When La6Fe11Al3 intermetallic (No. 108) is calculated with r²SCAN, the incompressibility is 60 GPa.

We ran r2SCAN+rVV10 on CCl2F2(311) (No. 43) and found that its surface energy is 0.1 J/m^2.

We ran HSE on CrVO4-type InPO4 and found that its calculated lowest direct bandgap is 4.76 eV, its calculated Eg^SOC is 4.48 eV, its theoretical density is 4.73 g/cc and its formation energy with respect to competing phases is -50 meV atom⁻¹. Experiment gives it a band gap of 4.5 eV (orthorhombic) and a density of 4.828 g/cm³ (orthorhombic).

When Co2B (cobalt boride) (No. 140) is calculated with r²SCAN, the maximum local magnetic moment is 1.43 μB, the modulus of the electron spin polarization P(EF) is 46 % and the energy gain of the FM state over the most stable alternative spin configuration is 46 meV per magnetic atom. In experiments on Co2B (I4/mcm), the ordered moment is 0.764 μB (for Co, saturation magnetization).

We ran HSE on NbBO4 (No. 141) and found that its calculated band gap is 4.2 eV.

We ran r²SCAN on the (011) face of Y2Ni2Ga intermetallic (No. 71) (no spin) and found that its workfunction is 2.9 eV.

We ran r2SCANh on Mg4VO5 (magnesium vanadium oxide) (No. 166) and found that its maximum local magnetic moment is 2.16 μB, its μ0M is 0.00 T and its energy gain of the FM state over the most stable alternative spin configuration is -311 meV per magnetic atom.

We ran r²SCAN on SnIrTe (tin iridium telluride) (No. 14) and found that its theoretical density is 10.69 g/cc, its formation energy with respect to competing phases is 16 meV atom⁻¹ and its atomisation energy per atom is 4.61 eV atom⁻¹.

We ran r2SCAN+rVV10 on Ca2Si5N8 (Cc) and found that its theoretical density is 3.08 g/cc, its formation energy with respect to competing phases is -32 meV atom⁻¹ and its atomisation energy per atom is 5.92 eV atom⁻¹.

We ran anisotropic Eliashberg theory in r2SCAN on Sr2Ag5Zn5 intermetallic (No. 47) and found that its anisotropic Eliashberg Tc with the r2SCAN functional (incl. SOC correction, if any) is 0.9 K.

When MnCo6Al5 intermetallic (No. 65) is calculated with r2SCAN, quasi-harmonic to first order, the mean linear thermal expansion coefficient at room temperature from r2SCAN is 9.95 ppm/°C, the average linear thermal expansion coefficient from 300 to 1000 K calculated with r2SCAN is 11.1 ppm/°C, the thermodynamic Gruneisen parameter γth at room temperature from the r2SCAN meta-GGA is 1.63 and the constant-volume thermal pressure coefficient at room temperature from the r2SCAN functional is 5.16 MPa/K.

When spinel LiCrGeO4 (No. 74) is calculated with Boltzmann equation in r2SCAN, the off-diagonal fraction κOD/κL at room temperature (BTE, r2SCAN) is 1.00 % and the average relative linewidth ⟨Γ/ω⟩ at room temperature from the r2SCAN phonon Boltzmann equation is 0.80 %.

When Ba4Fe2Se4I5 (No. 87) is calculated with r²SCAN, the cell volume per atom is 35 Å³ per atom.

When Ca2GeO4 (No. 74) (temperature: 300) is calculated with GGA-PBEsol, the largest eigenvalue of the κl tensor at room temperature (Peierls–Boltzmann equation, DFT-PBEsol) is 8.16 W m-1 K-1, the average lattice thermal conductivity of the isotopically pure crystal at room temperature (BTE, PBEsol) is 6.82 W m-1 K-1, the four-phonon scattering fraction for heat-carrying phonons at room temperature (BTE, PBEsol) is 3.8 %, the phonon mean free path at 50% cumulative lattice thermal conductivity at room temperature (BTE, PBEsol) is 44.5 nm, the a-axis lattice thermal conductivity at room temperature (BTE, PBEsol) is 8.16 W m-1 K-1 and the κL along b at room temperature (BTE, PBEsol) is 6.06 W m-1 K-1. Measurements on Ca2GeO4 (cunyite, Pnma) find a thermal conductivity of 0.03 W/(cm K), or 3 W/(m K) (298 K, Cr4+-doped laser crystal).

We ran r²SCAN on Mg2SnGeP4 (I-4) and found that its phonon thermal conductivity κph in the direction where it is highest, from the Boltzmann equation with r2SCAN at room temperature is 19.20 W m-1 K-1.

We ran phonons at Γ and the response to a field (r2SCAN) on Ba2Zn2Sb2O (P63/mmc) (temperature: 600, bands: hse06, carriers: holes, doping: 19) and found that its AMSET input static dielectric constant ε0 is 18.7 and its effective POP energy is 26 meV.

We ran r²SCAN on the (001) face of ScMg3Pt4 intermetallic (No. 51) and found that its surface energy is 1.3 J/m^2.

When Ba2(CN2)Cl2 (C2/m) is calculated with HSE, the cell volume per atom is 25 Å³ per atom.

We ran an optimally tuned hybrid (PBE-based, with a spin-orbit correction) on BaAs2 (barium arsenide) (No. 7) and found that its calculated Eg^dir − Eg (optimally tuned hybrid) is 0.04 eV.

We ran HSE on Ca2MgAl2Si3O12 (No. 2) and found that its calculated band gap is 6.9 eV.

We ran r2SCAN+rVV10 on Sb8Se3 (No. 166) and found that its modulus of rigidity is 24 GPa and its elastic modulus (E) is 59 GPa.

We ran r2SCAN+U on SrCu(PO4)F (No. 19) (remark: the magnetic order is undecided) and found that its total magnetic moment per atom is 0.1 μ_B/atom.

We ran Boltzmann equation in r2SCAN on Ba5Ta4O15 (P-3m1) and found that its off-diagonal fraction κOD/κL at room temperature (BTE, r2SCAN) is 13.41 %, its κph anisotropy ratio (max/min, 300 K, r2SCAN-BTE) is 1.61, its lattice contribution to the thermal conductivity along the least conducting axis at room temperature, calculated by solving the BTE with the r²SCAN functional is 2.41 W m-1 K-1, its average relative linewidth ⟨Γ/ω⟩ at room temperature from the r2SCAN phonon Boltzmann equation is 1.94 % and its isotropic average of the lattice thermal conductivity at room temperature at the r2SCAN level is 3.38 W m-1 K-1.

When HfTe5 (Cmcm) is calculated with r2SCAN+D4, the incompressibility is 23 GPa.